Simulation summary

- 4H-SiC, -0.5% biaxial strain in the (11-20) plane: PET-OMAD-S (machine-learned potential) cell volume per atom 10.3 Å^3/atom; vs observed: unstrained SiC (R3m): volume = 10.34 Å³/atom (diffraction)
- rhombohedral ScInS2 in R-3m, -1.5% biaxial strain in the (0001) plane, other dimensions held: SCAN0 calculated E_gap 1.65 eV
- rhombohedral LaPtNiZn in R3m: PET-OMat-S (machine-learned potential) (remark: without LO-TO splitting) highest Γ-point phonon frequency 217 cm-1
- monoclinic Zr3Ti6CN2 in C2/m, +1.6% biaxial strain in the (001) plane: DFT-r2SCAN electronic DOS in a window of about ±0.4 eV centered on the Fermi energy 0.663 states/eV per atom, strain energy Es 7.015 meV atom⁻¹, mean in-plane stress (negative in compression) 4.390 GPa